Simulation summary

With r2SCAN+D4, we obtain for Tl2Ba2CaCu2O8 (I4/mmm) (remark: in its own antiferromagnetic order) a net magnetic moment μ of 0.00 μ_B/atom.
Calculations on yellow-phase cesium lead triiodide (structure relaxed with r2SCAN+rVV10) with G0W0@r2SCAN yield a computed electronic band gap of 3.99 eV.
Measurements on Ti5Si3 (P63/mcm) find a volume of 15.57 Å³/atom (diffraction). With PET-MAD (a learned potential that was trained on r2SCAN), at its own relaxed structure and not DFT's, we obtain for Ti5Si3 (P63/mcm) a V/N of 15.4 Å^3/atom.
When SiC (F-43m) is measured, the band gap is 2.2 eV (β (cubic, diamond-type)). With r2SCAN with independent particles and G0W0's gap, where absorption reaches 1 per μm, we obtain for 3C-SiC (F-43m) (on the r2SCAN structure) (remark: by direct transitions alone, 3.44 eV above the indirect gap) a computed optical gap of 6.01 eV.
In the lab, KYbSiS4 (P21) shows a volume of 24.10 Å³/atom (298 K, diffraction). Calculations on KYbSiS4 (P21) with r2SCAN+D4 yield a V/N of 24.1 Å^3/atom.
Experimentally, FeCr2O4 (Fd-3m) has a saturation moment per atom of 0.12 μB (spinel, 4.2 K, at 10 kOe). Calculations on FeCr2O4 (Fd-3m) with revPBE yield a net magnetic moment μ of 0.29 μ_B/atom.
Calculations on LiIn (Fd-3m) with LAK yield an E_f of -0.32 eV/atom.
Experimentally, BiOI (P4/nmm) has a band gap of 1.75 eV (tetragonal matlockite (PbFCl type)). With vdW-DF3-opt2, we obtain for matlockite-type bismuth oxide iodide a computed electronic band gap of 1.48 eV.
As measured, Cs2ZnGe3Se8 (P212121) has a band gap of 2.31 eV (orthorhombic). With B3LYP, we obtain for Cs₂ZnGe₃Se₈ (P2₁2₁2₁, no. 19) (structure relaxed with r2SCAN+rVV10) (remark: it relaxed far from the starting structure) a computed smallest direct band-gap energy Eg,dir of 2.64 eV.
As measured, YbAs (Fm-3m) has a band gap of 0 eV (a metal, no gap). With PBE0, we obtain for ytterbium arsenide (YbAs) (Fm3̄m, no. 225) a computed electronic band gap of 0.00 eV.
Calculations on Ba₉SrTi₁₀O₃₀ (P4, no. 75) with HSEsol yield a V/N of 12.4 Å^3/atom.
As measured, ZnCO3 (R-3c) has a volume of 9.39 Å³/atom (diffraction). Calculations on calcite-type zinc carbonate with vdW-DF2 yield a V/N of 10.2 Å^3/atom.